DFT results

- In$_{2}$ZrF$_{6}$ (C2/m): GGA-PBEsol theoretical band gap 2.66 eV
- SiP (P$\bar{3}$m1): HSE06+D3(BJ) theoretical band gap 1.02 eV; vs observed: SiP (Cmc21): band gap 1.71 eV
- Na$_{3}$TeO$_{3}$F$_{3}$ (R3): GGA-PBEsol theoretical band gap 2.56 eV
- AgCr2BiF8 (I422): EV93 theoretical band gap 1.68 eV
- Cs2KRhCl6 (Fm-3m): HSE06 hybrid DFT theoretical band gap 3.45 eV
- ScNbO$_{4}$ (C2/m): r2SCAN meta-GGA theoretical band gap 3.75 eV; vs observed: ScNbO4 (monoclinic wolframite-type, P2/c): band gap 4.8 eV (powder, UV-vis diffuse reflectance)
- wurtzite MgTe, at 1 GPa: HSE06 hybrid DFT theoretical band gap 3.43 eV; vs observed: MgTe (β, wurtzite, P63mc) at ambient pressure: band gap 3.49 eV (direct)
- wurtzite BeO, +1% (10$\bar{1}$0) biaxial strain: HSE06 hybrid DFT theoretical band gap 9.39 eV; vs observed: unstrained BeO (wurtzite, P63mc): band gap 10.6 eV
- Ba2CoGa (R3m): HSE06 hybrid DFT theoretical band gap 0.00 eV
- Hf2ZrS5Se (Cm): r2SCAN+D3(BJ)-ATM theoretical band gap 1.21 eV
- 2H-barium nickel trioxide, uniaxially strained by -1% along [0001]: HISS+SOC theoretical band gap 4.00 eV
- ordered Fe$_{5}$Si$_{0.5}$Ge$_{0.5}$ (C2/m): PBEsol+DMFT theoretical band gap 0.00 eV
- CuSn$_{2}$Sb (R3m): HSE06 hybrid DFT theoretical band gap 0.00 eV
- CuGaSnTe$_{4}$ (I$\bar{4}$): GW (G0W0 from HSE06) theoretical band gap 1.13 eV
- Mg$_{2}$Pb$_{2}$SnS$_{5}$ (R3m): HSE06 hybrid DFT theoretical band gap 0.77 eV
- Au$_{2}$In (Cmc2$_{1}$): GGA-PBEsol theoretical band gap 0.00 eV